Calculated properties

Y2C2Sb (C2/m) was studied in r2SCAN+rVV10, where its mean atomic volume equals 19.8 Å³ per atom.
Within HSE06, Si39BC39As (P1) is found to have a calculated E_gap of 2.84 eV.
Within r2SCAN+U, PbVO4 (Pnnm) is found to have a mass density of 5.60 g cm⁻³ and a formation energy ΔE_cp relative to the most competing phases of 55 meV/atom.
Zr4O6(OH)4·H2O (C2/c) was studied in HSE06, where its calculated lowest direct bandgap equals 5.51 eV.
Within HSE06, Tl2TiF6 (R-3m) is found to have a calculated lowest direct bandgap of 5.89 eV, a mass density of 5.72 g cm⁻³ and a formation energy ΔE_cp relative to the most competing phases of 7 meV/atom.
Within r2SCAN, MAX-phase Mn2GaC is found to have a maximum local magnetic moment of 2.38 μB, a saturation magnetisation μ_0M_s of 0.00 T, a magnitude of the spin polarization at the Fermi level of 0.00 % and an energy gain of the FM state over the most stable alternative spin configuration of -21 meV per magnetic atom. Experiment gives Mn2GaC (P63/mmc) an ordered moment of 1.51 μB (film, 150 nm, for Mn, 300 K, neutron diffraction).
Within r2SCAN, ThSi (Cmcm) is found to have a K_0 of 100 GPa.
Within r2SCAN, the (1 1 0) facet of Sr16Bi7PdPtSc7O48 (P-1) is found to have a specific surface energy of 1.16 J m⁻².
Within r2SCAN, Na2CaMn2V2SiO12 (I4_1/acd) is found to have an elastic shear modulus of 61 GPa and a Young's modulus E of 155 GPa.
Within r2SCAN, the (1 1 0) facet of CsK2B6O10Br (Cm) (remark: may be polar) is found to have a specific surface energy of 0.52 J m⁻².
Cs2NdScTe4 (Pmma) was studied in HSE06 (remark: 4f levels left out), where its calculated lowest direct bandgap equals 1.77 eV and its calculated E_g (with SOC) equals 1.48 eV.
Within r2SCAN, Zr15C13O4 (P-3m1) is found to have a K_0 of 124 GPa.
Ba4La(BO3)3Te (C222_1) was studied in HSE06, where its calculated lowest direct bandgap equals 4.37 eV.
Within PBEsol, palmierite-type Ba3Nb2O8 (R-3m) is found to have a K_0 of 74 GPa.
KAgSc2V4O14 (P2_1) was studied in HSE06, where its formation energy equals -2.59 eV/atom.
WN (tungsten mononitride) (Pm-3m) was studied in r2SCAN, where its area-weighted mean surface energy from the Wulff construction equals 2.38 J m⁻², its area fraction of the dominant facet family in the Wulff shape equals 44 %, its flatness of the equilibrium crystal shape equals 1, its elongation of the equilibrium crystal habit equals 1, its sphericity of the Wulff shape equals 0.94 and its formation energy E_f of 5 nm NPs equals -0.264 eV/atom.